First-principles data

We ran PET-MAD-S 1.6 (machine-learned potential) on KGaSnS4 (space group I-4) (-1.5% biaxial strain in the (001) plane) and found that its mean atomic volume is 28.0 Å^3/atom.
We ran DFT-HSE06 on FeSb₂ (space group I4/mcm, tetragonal) and found that its mean atomic volume is 21.1 Å^3/atom. In experiments on FeSb2 (Pnnm), the volume is 20.32 Å³/atom (diffraction).
We ran EAM (force field) on CoPdNi2 (space group R3m) (-1.2% biaxial strain in the (0001) plane) and found that its mean atomic volume is 12.0 Å^3/atom.
We ran DFT-r2SCAN on CrAs₂ (space group P6₃/mmc, hexagonal) and found that its mean atomic volume is 17.2 Å^3/atom.
When ordered Hg₀.₂₅Zn₀.₇₅S (space group Amm2, orthorhombic) is calculated with DFT-r2SCAN, the mean atomic volume is 21.1 Å^3/atom.
We ran MACE-MPA-0 (machine-learned potential) on YAg₂Ga₂ (space group Fmmm, orthorhombic) and found that its mean atomic volume is 20.1 Å^3/atom.
We ran EAM (force field) on L12 PtAu₃ and found that its mean atomic volume is 16.4 Å^3/atom.
When Al₂O₃ (space group R3m, rhombohedral) is calculated with DFT-PBEsol, the mean atomic volume is 9.1 Å^3/atom. In the lab, Al2O3 (R-3c) shows a volume of 8.49 Å³/atom (298 K, diffraction).
We ran DFT-PBEsol on AlBAsSb (space group Pmm2) and found that its mean atomic volume is 20.5 Å^3/atom.
We ran PET-OMAD-S (machine-learned potential) on MgBeZn₂Te₄ (space group R3m, rhombohedral) and found that its mean atomic volume is 27.7 Å^3/atom.
We ran PET-OMat-S (machine-learned potential) on Zn4SSe2Te (space group R3m) and found that its mean atomic volume is 24.2 Å^3/atom.
We ran DFT (LDA) on KPtO₆I (space group P312, trigonal) and found that its mean atomic volume is 15.0 Å^3/atom.
We ran DFT-r2SCAN on YScO₃ (space group R3c, rhombohedral) and found that its mean atomic volume is 12.9 Å^3/atom.
When Ca₂NiN₂ (space group I4/mmm, tetragonal) is calculated with DFT-PBEsol (remark: doubtful: it relaxed to a cell whose proportions differ from the given one's by over 8%), the mean atomic volume is 14.9 Å^3/atom. As measured, it has a volume of 15.56 Å³/atom (297 K, diffraction).
We ran MACE-MPA-0 (machine-learned potential) on Ta₂CuAs₄ (space group P4̄m2, tetragonal) and found that its mean atomic volume is 17.2 Å^3/atom.
We ran DFT-PBEsol on Zn₄SiGeO₈ (space group F4̄3m, cubic) and found that its mean atomic volume is 10.0 Å^3/atom.
We ran rVV10 on PbGeTe₃ (space group P3̄1m, trigonal) and found that its mean atomic volume is 34.0 Å^3/atom.
When MgIn₂ZnF₆ (space group Fm3̄m, cubic) is calculated with SevenNet-l3i5 (machine-learned potential), the mean atomic volume is 14.5 Å^3/atom.
When TaW2B6 (space group R-3m) (-0.5% uniaxial strain along [11-20]) is calculated with DFT-PBEsol, the mean atomic volume is 8.8 Å^3/atom.
When MgC2 (space group P42/mnm) is calculated with DFT (LDA), the mean atomic volume is 12.2 Å^3/atom.
We ran DFT (LDA) on CsYHgBr6 (space group P312) (at 2 GPa) and found that its mean atomic volume is 32.8 Å^3/atom.
We ran PET-OMat-S (machine-learned potential) on InGaAlN₃ (space group Pmm2, orthorhombic) and found that its mean atomic volume is 12.7 Å^3/atom.
When LaAuNiZn (space group R3m) is calculated with r2SCAN+SOC, the mean atomic volume is 20.2 Å^3/atom.
We ran PET-OMAD-S (machine-learned potential) on Ga4AlBN6 (space group R3) (at 8 GPa) and found that its mean atomic volume is 9.8 Å^3/atom.
We ran SevenNet-0 (machine-learned potential) on Cu₂CdHfSe₂Te₂ (space group Fmm2, orthorhombic) (biaxial ε∥ = +0.5%, (001) plane) and found that its mean atomic volume is 28.0 Å^3/atom.
When RhP (space group Cmcm, orthorhombic) is calculated with mBEEF, the mean atomic volume is 15.1 Å^3/atom.
When TiIrCoAl (space group F4̄3m, cubic) is calculated with PET-OMat-S (machine-learned potential), the mean atomic volume is 13.6 Å^3/atom.
When ordered Hf₀.₅Ti₀.₅Se₂ (space group P2/m, monoclinic) (at a pressure of 1 GPa) is calculated with HSE06+D3(BJ), the mean atomic volume is 21.5 Å^3/atom.
When α-CO (space group P2₁3, cubic) (at a pressure of 0.5 GPa) is calculated with HSE06+D3 (remark: doubtful: two programs disagree under rVV10), the mean atomic volume is 19.9 Å^3/atom.
When MgCdSnS₃ (space group P3m1, trigonal) is calculated with DFT-r2SCAN, the mean atomic volume is 20.9 Å^3/atom.
When CdHg3Te4 (space group R3m) (at 1.5 GPa) is calculated with HISS, the mean atomic volume is 33.5 Å^3/atom.
We ran WC on GeC (space group R-3m) (+1.5% biaxial strain in the (10-10) plane) and found that its mean atomic volume is 12.7 Å^3/atom.